| Crystal | Space group | Case | Theory | Remark | Result | lab value |
|---|---|---|---|---|---|---|
| tetragonal FeAlO<sub>4</sub> | I4<sub>1</sub>md, tetragonal | - | r2SCAN | - | formation energy per atom -2.0 eV per atom | - |
| tetragonal Hf<sub>2</sub>Ge | I4/mcm, tetragonal | ε_[110] = +3%, uniaxial | r2SCAN | - | average Poisson strain -0.695 % | - |
| monoclinic Cd<sub>4</sub>Hg<sub>6</sub>TeS<sub>3</sub>Se<sub>6</sub> | Pm, monoclinic | - | Stillinger-Weber (force field) | - | modulus of rigidity (Hill average) 24.10 GPa; Young's modulus (Voigt–Reuss–Hill average) 62.97 GPa; polycrystalline Poisson's ratio ν (Hill average) 0.306; polycrystalline P-wave velocity 3.492 km/s; v<sub>t</sub> (polycrystal) 1.845 km/s; Debye temperature from elastic wave velocities 203.3 K | - |
| monoclinic BaCa<sub>4</sub>Te<sub>3</sub>Se<sub>2</sub> | Cm, monoclinic | (010) plane strained biaxially by -1.2% | HSE06 | - | computed direct gap E<sub>g</sub>,dir 2.865 eV; harmonic average of the effective mass of holes over crystal directions 0.378 m₀; strain energy per atom 2.324 meV atom⁻¹; direction-averaged in-plane stress σ<sub>ip</sub> (positive for tension) -0.986 GPa | - |
| tetragonal NaBe<sub>4</sub>As<sub>3</sub> | P4/mmm, tetragonal | - | CHGNet 0.3.0 (machine-learned potential) | - | average volume per atom 16 Å3/atom | - |
| tetragonal AuGaS<sub>2</sub> | P4<sub>2</sub>/m, tetragonal | in the unit cell of AuAlS<sub>2</sub> | mBJ | - | computed direct gap E<sub>g</sub>,dir 3.997 eV | - |
| rhombohedral LuAuO<sub>2</sub> | R-3m, rhombohedral | - | r2SCAN | - | average volume per atom 16 Å3/atom | - |
| trigonal Zn<sub>2</sub>In<sub>2</sub>S<sub>2</sub>Se<sub>3</sub> | P-3m1, trigonal | - | HSE06+D3(BJ) | - | computed direct gap E<sub>g</sub>,dir 1.345 eV; harmonic average of the effective mass of holes over crystal directions 0.567 m₀ | - |
| monoclinic TaRh<sub>2</sub>Al<sub>5</sub> | Cm, monoclinic | - | PBEsol | - | average volume per atom 15 Å3/atom | - |
| tetragonal CaScSb<sub>2</sub> | I4/mmm, tetragonal | - | PET-OMat-S (machine-learned potential) | - | average volume per atom 29 Å3/atom | - |
| tetragonal TaMoCo | I4mm, tetragonal | - | r2SCAN | doubtful | lowest optical-branch frequency at the BZ center (negative for an imaginary mode) 119.2 1/cm | - |
| triclinic C<sub>8</sub>H<sub>14</sub>O<sub>4</sub> | P1, triclinic | pressure: 2 GPa | PET-OMAD-S+D3(BJ) (machine-learned potential) | - | average volume per atom 7 Å3/atom | C8H14O4 (P1) at ambient pressure: volume 8.53 Å³/atom (296 K, diffraction) |
| tetragonal Rh<sub>3</sub>NiAl<sub>4</sub> | P4/mmm, tetragonal | - | AM05 | - | DOS near E<sub>F</sub> (about ±0.2 eV) 0.402 states/eV per atom | - |
| cubic Cs<sub>2</sub>LiRhF<sub>6</sub> | Fm-3m, cubic | - | optB88-vdW | - | average volume per atom 16 Å3/atom | - |
| monoclinic Ag<sub>6</sub>Ge<sub>2</sub>O<sub>7</sub> | P2<sub>1</sub>, monoclinic | ε_[001] = +1%, uniaxial | HISS | - | computed direct gap E<sub>g</sub>,dir 2.146 eV | - |
| monoclinic Cd<sub>4</sub>SnSiO<sub>8</sub> | P2/m, monoclinic | - | evGW@r²SCAN | - | computed direct gap E<sub>g</sub>,dir 2.394 eV | - |